DFT results

## matlockite-type SrFCl in P4/nmm
DFT-PBE results
static dielectric constant: 10.0
measured: static permittivity 7 (along c)

## Hf2ZrSi3N8 in P1, +2% biaxial strain in the (010) plane
optB88-vdW results
electron effective mass: 1.07 m_e

## KFeSi2O6 in #15
PBE+U results
volume: 11.9 Å³/atom

## Sr2ZrTiO6 in #123, at 15 GPa
DFT-r2SCAN results
remark: doubtful
hole mass (harmonic mean over directions): 1.288 m_e

## Hf3Ni3Sb4 in I-43d
DFT-PBE results
magnetic moment: 0.00 μB/atom

## In3Al3PAs5 in #156
DFT-PBEsol results
hole mass (harmonic mean over directions): 0.147 m_e

## Ga4PBi2Sb in #121, uniaxial strain ε = +3% along [001]
PET-MAD-S 1.6 (machine-learned potential) results
energy relative to the unstrained cell: 4.255 meV/atom
uniaxial stress, positive in tension: 1.630 GPa

## KBaHfBiO6 in #216, at 12 GPa
DFT-PBE results
remark: doubtful
hole mass (harmonic mean over directions): 1.321 m_e

## VReS2Te2 in P-6m2
PET-OMat-S (machine-learned potential) results
remark: doubtful: it includes the strain energy of another functional's geometry
formation energy: -0.30 eV/atom

## Al3B5As8 in #6
DFT-r2SCAN results
density of states within about 0.4 eV of the Fermi level: 0.188 states/eV per atom

## W2SSe2Te in #156
rev-vdW-DF2 results
formation energy: -0.49 eV/atom

## KLuHf2O6 in #38, at 15 GPa
DFT-PBEsol results
lattice constant a: 7.992 Å
lattice constant b: 5.537 Å
lattice constant c: 5.637 Å
density: 8.881 g/cm³
mean distance to the nearest neighbour: 2.078 Å
mean distance from the Lu site to its 5 nearest neighbours: 2.282 Å

## NbCu in P63/mmc
PW91 results
theoretical band gap: 0.00 eV

## Mg3CdF8 in #65, +4.5% axial strain along [100] at fixed cross-section
DFT-PBEsol results
electron effective mass: 0.56 m_e

## LaRh2As2 in #129, (001) plane strained biaxially by +0.75%
PW91 results
density of states within about 0.2 eV of the Fermi level: 0.722 states/eV per atom

## TiCo in Pm-3m, at 4 GPa
DFT-PBEsol results
remark: doubtful
magnetic moment: 0.32 μB/atom